Computed values

InDyNa2Se4 (R-3m); r2SCAN+rVV10; volume 24 Å³/atom
BeLiCl3 (C2); r2SCAN; volume 21 Å³/atom
ordered W0.5Mo0.5O3 (P3); r2SCAN; volume 15 Å³/atom
BaNi2Sn2 (C2/m); r2SCAN; volume 23 Å³/atom
Sc6ReO12 (R-3); r2SCAN; volume 11 Å³/atom
Sr2NCl (R-3m); r2SCAN; volume 23 Å³/atom; vs experiment: volume = 22.81 Å³/atom (diffraction)
MnKH3 (P63/mmc); r2SCAN; volume 15 Å³/atom
Mn3W2B5 (Amm2); r2SCAN; volume 9 Å³/atom
MoCrLi2O4 (Pmc21); r2SCAN; volume 9 Å³/atom
SOCl2 (P21/c); r2SCAN+D4; volume 24 Å³/atom
BeLiN (P21/c); r2SCAN; volume 8 Å³/atom; vs experiment: volume = 8.58 Å³/atom (diffraction)
BeCeLi2O4 (I-42m); r2SCAN; volume 10 Å³/atom
U3Si2B4 (Cmmm); r2SCAN; volume 13 Å³/atom
Tl2HgGeS4 (I-42m); HSE06+D3; volume 24 Å³/atom
Nb2RuB2H (P4/mbm); r2SCAN; volume 10 Å³/atom
YAsO4 (P4/nbm); r2SCAN; volume 12 Å³/atom; vs experiment: YAsO4 (I41/amd): volume = 12.40 Å³/atom (diffraction)
Cu2V4O11 (C2/m); r2SCAN+rVV10; volume 11 Å³/atom
W11Pr4Ra9O48 (P1), no spin; r2SCAN; volume 17 Å³/atom
1T-Ta2CS2 (P-3m1); r2SCAN; volume 17 Å³/atom
AlMnKO4 (P2/m); r2SCAN+U; volume 13 Å³/atom
CrHgCs2S4 (I-4); PBE; volume 32 Å³/atom
elpasolite GdNaCs2Br6; r2SCAN+rVV10; volume 36 Å³/atom
SnPbF6 (R-3); PBE; volume 15 Å³/atom
Ta2Co3Ni (R-3m); r2SCAN; volume 13 Å³/atom